Computed values

- Cu$_{4}$Ti$_{3}$ [I4/mmm], +1% uniaxial strain along [001]: rev-vdW-DF2 mean density of states in a window of roughly ±0.2 eV centred on E$_{F}$ 0.536 states/eV per atom, near-E$_{F}$ spin polarization -0.17 %, maximum local spin moment 0.312 Bohr magnetons; vs experimental value: unstrained Cu4Ti3 (I4/mmm): ordered moment = 0.17 μB (single crystal, for Ti, 5 K, single-crystal neutron diffraction)
- Z-phase CrNTa [P4/nmm], -0.75% biaxial strain in the (001) plane: AM05 mean density of states in a window of roughly ±0.2 eV centred on E$_{F}$ 0.342 states/eV per atom, strain energy E$_{s}$ 3.159 meV per atom, average in-plane normal stress (+ tensile, − compressive) -6.436 GPa
- CuNbNi$_{6}$ [Cmmm], at 8 GPa: HSE mean density of states in a window of roughly ±0.2 eV centred on E$_{F}$ 0.363 states/eV per atom
- D019 Fe$_{3}$Ga [P6$_{3}$/mmc]: WC mean density of states in a window of roughly ±0.2 eV centred on E$_{F}$ 0.808 states/eV per atom, near-E$_{F}$ spin polarization 19.63 %, maximum local spin moment 2.119 Bohr magnetons; vs experimental value: Fe3Ga (Fm-3m): ordered moment = 2.18 μB (for Fe, 298 K, site D)
- V2MoAl [P42/mmc]: LDA mean density of states in a window of roughly ±0.2 eV centred on E$_{F}$ 1.369 states/eV per atom
- ZrTa2CN2 [I4mm]: LDA mean density of states in a window of roughly ±0.2 eV centred on E$_{F}$ 0.301 states/eV per atom
- AgTi [Pmma], +2.4% biaxial strain in the (010) plane: r²SCAN mean density of states in a window of roughly ±0.2 eV centred on E$_{F}$ 0.707 states/eV per atom, average Fermi velocity 3.963 10⁵ m/s, near-E$_{F}$ spin polarization 4.39 %, maximum local spin moment 1.188 Bohr magnetons, average in-plane normal stress (+ tensile, − compressive) 4.282 GPa
- NTiV [P4/nmm]: optB86b-vdW mean density of states in a window of roughly ±0.2 eV centred on E$_{F}$ 0.477 states/eV per atom
- C$_{3}$Si$_{5}$ [R3m], -1% uniaxial strain along [0001]: r2SCAN+D3(BJ)-ATM mean density of states in a window of roughly ±0.2 eV centred on E$_{F}$ 0.147 states/eV per atom, strain energy E$_{s}$ 1.816 meV per atom, σ (uniaxial, tension positive) -4.431 GPa
- orthorhombic Cu$_{3}$Ge, +1.5% biaxial strain in the (001) plane, other dimensions held: HSE mean density of states in a window of roughly ±0.2 eV centred on E$_{F}$ 0.203 states/eV per atom, strain energy E$_{s}$ 4.832 meV per atom, average in-plane normal stress (+ tensile, − compressive) 3.857 GPa
- PdNiCuIn [I-4m2]: r²SCAN mean density of states in a window of roughly ±0.2 eV centred on E$_{F}$ 0.308 states/eV per atom, average Fermi velocity 8.230 10⁵ m/s, isotropically averaged Drude plasma energy 6.431 eV, intraband plasma frequency ω$_{p}$ (E ∥ ab) 5.533 eV, c-axis Drude plasma frequency 7.929 eV, ρ × λ (directional average) 10.53 10⁻¹⁶ Ω m²
- CuRu$_{2}$Zn [P4mm]: r2SCAN+rVV10 mean density of states in a window of roughly ±0.2 eV centred on E$_{F}$ 0.472 states/eV per atom, average Fermi velocity 4.657 10⁵ m/s, Voigt–Reuss–Hill shear modulus 110.4 GPa, Hill-averaged Young's modulus 282.9 GPa, single-crystal elastic constant C11 388.9 GPa, single-crystal elastic constant C12 115.8 GPa
- Cu$_{2}$MgY [P4/mmm]: HSE mean density of states in a window of roughly ±0.2 eV centred on E$_{F}$ 0.508 states/eV per atom, average Fermi velocity 5.578 10⁵ m/s
- Cu$_{2}$Pt$_{3}$ [R$\bar{3}$m], at 16 GPa: GGA-PBEsol mean density of states in a window of roughly ±0.2 eV centred on E$_{F}$ 0.777 states/eV per atom
- Co$_{3}$GaSc$_{2}$ [R$\bar{3}$m], at 2.5 GPa: HSE03 mean density of states in a window of roughly ±0.2 eV centred on E$_{F}$ 0.544 states/eV per atom
- F$_{6}$NbZn [P312], at 20 GPa: GGA-PBEsol mean density of states in a window of roughly ±0.2 eV centred on E$_{F}$ 1.079 states/eV per atom
- YPtAuAg [I-4m2], +1% uniaxial strain along [001], other dimensions held: GGA-PBEsol mean density of states in a window of roughly ±0.2 eV centred on E$_{F}$ 0.341 states/eV per atom, average Fermi velocity 5.972 10⁵ m/s, strain energy E$_{s}$ 1.113 meV per atom, σ (uniaxial, tension positive) 2.046 GPa
- As$_{2}$BaCuSr [Cmc2$_{1}$], +4.5% shear strain between [001] and [010]: AM05 mean density of states in a window of roughly ±0.2 eV centred on E$_{F}$ 0.619 states/eV per atom, strain energy E$_{s}$ 3.556 meV per atom, τ$_{shear}$ 0.927 GPa
- NZr [P$\bar{6}$2m], -1.2% biaxial strain in the (0001) plane: GGA-PBEsol mean density of states in a window of roughly ±0.2 eV centred on E$_{F}$ 0.668 states/eV per atom, strain energy E$_{s}$ 5.375 meV per atom, average in-plane normal stress (+ tensile, − compressive) -5.625 GPa
- MoTa$_{2}$V$_{2}$W [P4mm]: r²SCAN mean density of states in a window of roughly ±0.2 eV centred on E$_{F}$ 1.048 states/eV per atom
- Zr2Ta2Au [I4/mmm]: HSE mean density of states in a window of roughly ±0.2 eV centred on E$_{F}$ 0.706 states/eV per atom
- BaCu$_{2}$P$_{2}$ [P4/nmm]: r²SCAN mean density of states in a window of roughly ±0.2 eV centred on E$_{F}$ 0.388 states/eV per atom
- Ti$_{3}$Y [P6$_{3}$/mmc]: HSE mean density of states in a window of roughly ±0.2 eV centred on E$_{F}$ 0.776 states/eV per atom
- AgAuPdSr [I$\bar{4}$m2]: HSE mean density of states in a window of roughly ±0.2 eV centred on E$_{F}$ 0.224 states/eV per atom, average Fermi velocity 9.924 10⁵ m/s